ordered Mg₀.₅Zn₀.₅S [Pna2₁, no. 33], (001) plane strained biaxially by +0.5% by r2SCAN -> a-axis length 6.809 Å, lattice parameter b 7.880 Å, lattice parameter c 6.337 Å, ρ 3.004 g/cc, mean nearest-neighbour (NN) spacing 2.370 Å, shortest Mg–neighbor distance in the first coordination shell 2.444 Å
ordered Rb₀.₅Na₀.₅ZnP [P4mm, no. 99] by PBEsol -> calculated band gap Eg 0.56 eV
Ba2BiO6 [Fm-3m] by PBEsol -> lowest ω_opt(Γ) (< 0 if imaginary) 95.47 cm-1
FeLa₃Ge [P4mm, no. 99] by N12 -> average volume per atom 26.4 Å³/atom
Ru₂Ta [P6₃/mmc, no. 194] by r2SCAN -> ρ 14.16 g/cc, mean nearest-neighbour (NN) spacing 2.587 Å, a-axis length 4.379 Å, lattice parameter c 5.412 Å, mean first-shell distance at the Ru site 2.801 Å
Ru₂Cr [I4/mmm, no. 139] by r2SCAN -> heat of formation 0.25 eV/atom
NiPdP [P6̄2m, no. 189], in the PdNiAs lattice by PBEsol -> calculated band gap Eg 0.00 eV
Hf2S3Te [P3m1] by r²SCAN+rVV10 -> ρ 6.518 g/cc, mean nearest-neighbour (NN) spacing 2.598 Å, a-axis length 3.709 Å, lattice parameter c 12.42 Å, mean first-shell distance at the Hf site 2.547 Å
Cr3Si-type SnMo₃ by PET-OMAD-S (machine-learned potential) -> Hill-averaged Poisson ratio 0.283, polycrystalline longitudinal sound velocity 5.998 km/s, isotropic aggregate VS 3.298 km/s, elastic-constant Debye temperature TD 432.5 K
Bi₂CaS₄ [R3̄m, no. 166] by r²SCAN+D3(BJ) -> average volume per atom 25.3 Å³/atom
CuAlS2 [P63/mmc], -1.2% uniaxial strain along [11-20] by GAM (remark: without LO-TO splitting) -> highest optical phonon frequency at Γ 467 cm-1; vs expt.: unstrained CuAlS2 (I-42d): highest zone-centre phonon = 446 cm⁻¹ (single crystal, 300 K, Raman scattering)
TiW2Ru [Immm] by PBEsol -> Hill-averaged Poisson ratio 0.297, polycrystalline longitudinal sound velocity 5.547 km/s, isotropic aggregate VS 2.979 km/s, elastic-constant Debye temperature TD 401.6 K
PtMgSrGe₂ [I4̄m2, no. 119] by BEEF-vdW (remark: without LO-TO splitting) -> highest optical phonon frequency at Γ 271 cm-1
SrO₄ [C2/c, no. 15] by MACE-MPA-0 (machine-learned potential) (remark: doubtful: it relaxed to a cell whose proportions differ from the given one's by over 8%) -> incompressibility 52 GPa
Al₂PtV [P4/mmm, no. 123] by r2SCAN -> density of states within about 0.2 eV of the Fermi energy 0.583 states/eV per atom, average Fermi velocity 3.819 10⁵ m/s, polarization-averaged intraband plasma energy 4.458 eV, in-plane Drude plasma frequency 4.704 eV, unscreened plasma frequency along c 3.920 eV, ρ × λ (directional average) 11.52 10⁻¹⁶ Ω m²
Sr2SiAl7 [P-4m2] by PBEsol -> average volume per atom 21.5 Å³/atom
Rb₂SbF₅ [Cmcm, no. 63] by PBEsol -> calculated band gap Eg 4.70 eV
LuYLi₂S₄ [I4̄m2, no. 119] by r2SCAN -> heat of formation -2.13 eV/atom
LaCsTe₂ [R3m, no. 160], -2.4% axial strain in the [112̄0] direction by DSH -> calculated lowest direct bandgap 3.177 eV
AgNCO [P2₁/m, no. 11] by rVV10 -> average volume per atom 14.9 Å³/atom; vs expt.: volume = 14.89 Å³/atom (diffraction)
CdGeP₂ chalcopyrite, (001) plane strained biaxially by +0.5% by HSE06 -> average volume per atom 22.6 Å³/atom; vs expt.: unstrained CdGeP2 (I-42d): volume = 22.15 Å³/atom (diffraction)
ScGe₂ [Cmcm, no. 63] by HSE12s (remark: without LO-TO splitting) -> highest optical phonon frequency at Γ 282 cm-1
Cr₅W₃ [P4/mmm, no. 123] by r²SCAN-L -> heat of formation 0.10 eV/atom
CdCu₄Sc [F4̄3m, no. 216], under biaxial strain of +2.4% in the (110) plane, other dimensions fixed by r2SCAN -> lowest ω_opt(Γ) (< 0 if imaginary) 106.6 cm-1